Computed values

Formula	Symmetry	System	Theory	Remark	Result	observed
SC16 GaAs	-	+1.5% isotropic strain within the (111) plane	GFN1-xTB (tight binding)	-	strain-induced change in total energy 3.049 meV per atom; ⟨σ∥⟩ (tension positive) 1.459 GPa	-
ScSbSeTe2	-	sheet	hybrid DFT (HSE06)	doubtful	EA 4.9 eV	-
cubic AlN	Fm-3m, No. 225	+1.6% isotropic strain within the (111) plane	hybrid DFT (HSE06)	-	calculated minimum direct energy gap 6.729 eV	AlN (F-43m): smallest direct gap = 5.93 eV (film, spectroscopic ellipsometry)
hexagonal CoAg2Cu	P-6m2, No. 187	-	DFT (r2SCAN)	-	calculated energy band gap 0.0 eV	-
Ga5AlN6	R3	-2.4% biaxial strain in the (0001) plane, other dimensions held	DFT-PBEsol	-	CBM effective mass 0.22 m_0	-
monoclinic Bi3Se4Br	C2/m, No. 12	-	SevenNet-l3i5 (machine-learned potential)	-	enthalpy of formation -0.4 eV atom⁻¹	-
orthorhombic Lu2SiGe	Pmn21, No. 31	-	SevenNet-l3i5 (machine-learned potential)	-	bulk modulus 94 GPa	-
tetragonal FeNiSi4	P4/mmm, No. 123	-	PET-OMat-S (machine-learned potential)	without LO-TO splitting	highest-frequency Γ mode without LO–TO splitting 372 cm-1	-
WSSe	-	sheet	Stillinger-Weber (force field)	without LO-TO splitting	highest-frequency Γ mode without LO–TO splitting 483 cm-1	-
orthorhombic PbSrHfTiO6	Pmm2, No. 25	with the lattice vectors of BaSrHfTiO6	DFT-PBEsol	-	calculated minimum direct energy gap 2.858 eV	-
Ta3Nb3CN5	P4mm	-	DFT (r2SCAN)	-	D(E) averaged from about 0.4 eV below to about 0.4 eV above EF 0.385 states/eV per atom	-
trigonal La3C2I	P-3m1, No. 164	-	PET-OMAD-S (machine-learned potential)	-	lowest optical phonon frequency at Γ (imaginary shown as negative) -85.49 cm-1	-
tetragonal AlFeCo2	P4/mmm, No. 123	-	DFT-PBEsol	-	enthalpy of formation -0.3 eV atom⁻¹	AlFeCo2 (alloy, Pm-3m): formation enthalpy = -90 kJ/mol (298 K, high-temperature direct synthesis calorimetry)
orthorhombic Ge9Si	Imm2, No. 44	-	PET-OMat-S (machine-learned potential)	without LO-TO splitting	highest-frequency Γ mode without LO–TO splitting 371 cm-1	-
rhombohedral InAlO3	R32, No. 155	-2.25% isotropic strain within the (11-20) plane	MACE-MPA-0 (machine-learned potential)	-	strain-induced change in total energy 11.08 meV per atom; ⟨σ∥⟩ (tension positive) -7.542 GPa	-
tetragonal Pt5SbPb	P4/mmm, No. 123	-	PET-MAD-S 1.6 (machine-learned potential)	-	bulk modulus 151 GPa	-
orthorhombic Mo4IrPt2Ag	Pmm2, No. 25	+0.75% isotropic strain within the (001) plane	DFT-PBE	-	D(E) averaged from about 0.2 eV below to about 0.2 eV above EF 0.748 states/eV per atom; strain-induced change in total energy 2.713 meV per atom; ⟨σ∥⟩ (tension positive) 3.725 GPa	-
cubic LiCo2Sn	Fm-3m, No. 225	-	DFT (r2SCAN)	without LO-TO splitting	highest-frequency Γ mode without LO–TO splitting 432 cm-1	-
Hf2Te3S3	-	sheet, +1% biaxial strain in its plane	DFT (r2SCAN)	-	strain-induced change in total energy 0.600 meV per atom; mean in-plane stress (σxx + σyy)/2 (negative in compression) 0.537 N/m	-
cubic Cu	Fm-3m, No. 225	-	DFT-PBE	-	C44 74.40 GPa; νH 0.341; aggregate compressional wave velocity VP 4.788 km/s; speed of sound (shear waves, polycrystal) 2.353 km/s; ΘD (elastic) 341.9 K	C44 = 75.7 GPa (single crystal, 298 K), Poisson's ratio = 0.35 (fcc, 293 K), longitudinal speed of sound = 5.01 km/s (approximate), transverse speed of sound = 2.33 km/s (polycrystal), Debye temperature = 344 K (fcc)
monoclinic NbTe2	C2/m	-0.8% biaxial strain in the (001) plane	optB86b-vdW	-	calculated energy band gap 0.0 eV	unstrained NbTe2 (C2/m): band gap = 0 eV (a metal, no gap)
tetragonal PbTiO3	P4mm, No. 99	-	DFT-PBEsol	-	cell parameter a 3.875 Å; c lattice constant 4.190 Å; ρ_calc 7.997 g/cm3; avg. NN distance rNN 1.999 Å; smallest first-neighbour distance of titanium 1.776 Å; longest Ti bond length in the first coordination shell 1.968 Å	a = 3.904, c = 4.151 Å (tetragonal), density = 7.97 g/cm³ (tetragonal perovskite)
hexagonal TaNb5C6	P-6, No. 174	+2% isotropic strain within the (0001) plane	DFT-PBEsol	-	volume 12 Å3/atom	-
trigonal Zr2NbCN2	P-3m1, No. 164	-	DFT-PBE	-	ρ_calc 7.303 g/cm3; avg. NN distance rNN 2.273 Å; cell parameter a 3.240 Å; c lattice constant 7.886 Å; mean distance between the niobium site and the 6 closest atoms 2.239 Å	-